Calculations on MnFe₈Ni₃ (Pmmm) with DFT-LDA (remark: doubtful: it includes the strain energy of another functional's geometry) yield a formation energy from the elements of 0.13 eV per atom.
With SevenNet-l3i5 (machine-learned potential), we obtain for Ge₃Sn₂SeTe₄ (Imm2) (biaxially strained by +2% in the (001) plane) a cell volume per atom of 30.1 Å³/atom.
Calculations on K₂BaIrO₄ (I4̄m2) with optB88-vdW yield an electron effective mass m* of 2.52 m_0.
With PET-OMat-S (machine-learned potential), we obtain for Mg3Cd2BeSe6 (P3m1) a G_Hill of 15.02 GPa, a VRH-averaged elastic modulus E of 40.69 GPa, a stiffness matrix element C11 of 63.15 GPa, a stiffness matrix element C12 of 38.35 GPa, a stiffness matrix element C13 of 33.50 GPa and a stiffness matrix element C33 of 86.03 GPa.
With HSE, we obtain for TaW₂Cu (Fm3̄m) (remark: doubtful: it includes the strain energy of another functional's geometry) a formation energy from the elements of 0.56 eV per atom.
Calculations on In6AlAs2Bi5 (Cm) with SevenNet-0 (machine-learned potential) yield a lowest zone-center optical phonon frequency (negative if imaginary) of 26.25 cm-1.
Calculations on C₁₄H₁₄N₄O₆ (P1̄) (uniaxial strain ∥ [100]: -1.5%) with r2SCAN+D3(BJ) yield a b lattice parameter of 7.443 Å, a lattice constant c of 12.37 Å, a density of 1.698 g/cm^3, an average nearest-neighbor distance ⟨dNN⟩ of 1.135 Å, a minimum first-shell coordination distance d_min of O of 1.239 Å and a first-shell O bond distance (max.) of 1.270 Å. Measurements on C14H14N4O6 (P-1) find a = 3.671, b = 7.603, c = 12.478 Å (single crystal, 100 K, single-crystal X-ray diffraction, on the paper's own axes).
With HSE, we obtain for Pb₂AlNbO₆ (Fm3̄m) (uniaxial strain ∥ [110]: +1.2%) a calculated energy gap of 3.59 eV.